Computed values

Compound  Symmetry  Case  Method  Volume [Å³ per atom]  observed
cubic Co2ZrMg  Fm-3m  -  EAM (force field)  16.0  -
rhombohedral Ti2Te3  R-3  under biaxial strain of +1.5% in the (10-10) plane  PET-OMat-S (machine-learned potential)  26.1  -
orthorhombic In2AsSb  Ima2  -  DFT-r2SCAN  31.8  -
cubic Cd7Ir3  Im-3m  -  DFT-r2SCAN  21.0  -
rhombohedral BeCd3Se4  R3m  -  DFT-PBEsol  25.2  -
trigonal HfMgN2  P3m1  -  r2SCAN+D3(BJ)-ATM  12.3  -
monoclinic MoSnSSe3  Pm  -  r2SCAN+rVV10  23.4  -
Ga3Se2S  P3m1  +1.5% biaxial strain in the (0001) plane  PBEsol+D3(BJ)  22.7  -
hexagonal TiTe2  P63/mmc  -  DFT (LDA)  25.3  TiTe2 (P-3m1): volume = 26.76 Å³/atom (diffraction)
triclinic C16H22Br6F2As2Sn  P-1  -  vdW-DF2  14.5  -
AuVS2  R-3m  at 15 GPa  DFT-r2SCAN  15.1  AuVS2 (P63/mmc) at ambient pressure: volume = 16.49 Å³/atom (diffraction)
tetragonal Nb3B2  P4/mbm  under biaxial strain of +1.2% in the (001) plane  DFT-r2SCAN  12.9  -